Crystal	Space group	Case	measured	Method	Remark	Highest optical phonon frequency at Γ [cm⁻¹]
CdTl4Sb4Te	R3m	-	-	PET-MAD-S 1.6 (machine-learned potential)	without LO-TO splitting	163
AlZn2Sc3	P-3m1	-	-	HSE06 hybrid DFT	without LO-TO splitting	317
GaAgZr4	I422	-1.6% uniaxial strain along [100]	-	MACE-MPA-0 (machine-learned potential)	without LO-TO splitting	155
In4AsPSb2	Cm	-	-	PET-OMat-S (machine-learned potential)	without LO-TO splitting	281
ordered CdS0.25Se0.25Te0.5	P-42m	-	-	PET-MAD-S 1.6 (machine-learned potential)	without LO-TO splitting	234
Cr3N2	R-3m	-0.8% uniaxial strain along [1-100]	-	MACE-MPA-0 (machine-learned potential)	without LO-TO splitting	463
InZnAgCu	F-43m	-	-	HSE12	without LO-TO splitting	150
ordered In1.5Ga0.5NAs	Cm	-	-	r2SCAN meta-GGA	without LO-TO splitting	539
infinite-layer SrCuO2	P4/mmm	+2.25% shear strain between [110] and [001]	unstrained SrCuO2 (Cmcm): highest zone-centre phonon 580 cm⁻¹ (single crystal, polarized far-infrared reflectivity fit)	PET-OMAD-S (machine-learned potential)	without LO-TO splitting	509
B20 AlPt	-	+2.25% shear strain between [110] and [001]	-	DFT (PBEsol)	without LO-TO splitting	349
Zn2Ca3Eu	P4mm	-	-	r2SCAN meta-GGA	without LO-TO splitting	168
CuRu4Nb3	I4/mmm	-	-	DFT (PBEsol)	without LO-TO splitting	267